{"compound": "MnHg8P14S", "space_group": "No. 8", "method": "r2SCAN+rVV10", "volume per atom [Å³/atom]": 22}
{"compound": "Fe3Te4", "space_group": "No. 227", "method": "r²SCAN", "volume per atom [Å³/atom]": 25}
{"compound": "Sc5Pt2In4", "space_group": "Pbam", "method": "r²SCAN", "volume per atom [Å³/atom]": 21}
{"compound": "InBO3", "space_group": "P6322", "method": "r²SCAN", "volume per atom [Å³/atom]": 11, "experiment": "InBO3 (R-3c): volume 10.36 Å³/atom (296 K, diffraction)"}
{"compound": "LaZr2RuSb", "space_group": "No. 129", "method": "r²SCAN", "volume per atom [Å³/atom]": 24}
{"compound": "Zn75In4Cr25N104", "space_group": "P1", "method": "r²SCAN", "volume per atom [Å³/atom]": 11}
{"compound": "Ba3InIrO3", "space_group": "No. 129", "method": "r²SCAN", "volume per atom [Å³/atom]": 21}
{"compound": "hexagonal YGaO3", "space_group": "P63cm", "method": "r2SCAN+rVV10", "volume per atom [Å³/atom]": 12}
{"compound": "CsAgZrTe2S", "space_group": "No. 11", "method": "r2SCAN+rVV10", "volume per atom [Å³/atom]": 30}
{"compound": "Ca5Mg4V6O24", "space_group": "No. 98", "method": "r2SCAN+U+rVV10", "volume per atom [Å³/atom]": 12}
{"compound": "Cd2Al2Te5", "space_group": "C2", "method": "HSE06+D3", "volume per atom [Å³/atom]": 31}
{"compound": "ZnSe", "space_group": "P3", "method": "r2SCAN+rVV10", "volume per atom [Å³/atom]": 23, "experiment": "ZnSe (F-43m): volume 22.76 Å³/atom (diffraction)"}